Computed values

* CTe<sub>2</sub> (space group P4<sub>2</sub>/mnm), at 4 GPa: r2SCAN+D3(BJ) volume 28.0 Å³ per atom
* Tl<sub>3</sub>Er (space group Pm-3m): SevenNet-l3i5 (machine-learned potential) (remark: not the ground state) volume 27.0 Å³ per atom [observed: volume 25.32 Å³/atom (diffraction)]
* W (space group Fm-3m): DFT (PBEsol) volume 15.9 Å³ per atom [observed: W (Im-3m): volume 15.85 Å³/atom (diffraction)]
* PbK<sub>2</sub>Cl<sub>4</sub> (space group C2/m), -1.6% (001) biaxial strain: PET-OMAD-S (machine-learned potential) volume 30.1 Å³ per atom
* InHgO (space group Cmme): DFT (PBEsol) volume 19.8 Å³ per atom
* CoFe<sub>4</sub>Mn<sub>3</sub> (space group P2/m): MEAM (force field) volume 11.8 Å³ per atom
* Ga<sub>2</sub>Sr<sub>3</sub>S<sub>6</sub> (space group I4/mmm): DFT (PBEsol) volume 23.3 Å³ per atom
* Al<sub>6</sub>Ba<sub>4</sub>O<sub>12</sub>Te (space group I-43m): hybrid DFT (HSE06) volume 19.2 Å³ per atom
* Ni3CuAl2 (space group P3m1): hybrid DFT (HSE06) volume 12.0 Å³ per atom
* Ti2WAl2 (space group C2/m), -1.2% biaxial strain in the (001) plane: hybrid DFT (HSE06) volume 15.7 Å³ per atom
* TaNi2B4 (space group Immm), at 4.5 GPa: DFT (PBEsol) volume 8.4 Å³ per atom
* InCuAg<sub>2</sub>S<sub>4</sub> (space group I-42m), +1.6% (001) biaxial strain: PET-OMat-S (machine-learned potential) volume 22.6 Å³ per atom
* Pb<sub>3</sub>Ag<sub>7</sub> (space group C2/m): hybrid DFT (HSE06) volume 21.1 Å³ per atom
* Zn<sub>4</sub>BeMgS<sub>6</sub> (space group Cm), ε_[100] = -2%, uniaxial: DFT (PBEsol) volume 18.7 Å³ per atom
* Cu<sub>2</sub>CaO<sub>3</sub> (space group Cmmm): DFT (PBEsol) volume 11.7 Å³ per atom
* Ru<sub>7</sub>V (space group P-6m2): DFT (PBEsol) volume 13.3 Å³ per atom